Computed values

## Rb₅KO₂Te in P4/mmm
SevenNet-l3i5 (machine-learned potential) results
bulk modulus: 14 GPa

## Mg₂TiO₄ (magnesium orthotitanate) in C2/m
DFT-PBEsol results
bulk modulus: 142 GPa
measured: Mg2TiO4 (cubic inverse spinel, Fd-3m): bulk modulus 152 GPa (ultrasonic measurements)

## BaSr₃Mg₂Sb₃As in Cm
DFT-HSE06 results
bulk modulus: 35 GPa

## Rb2CaI3Cl in Immm
SevenNet-l3i5 (machine-learned potential) results
bulk modulus: 13 GPa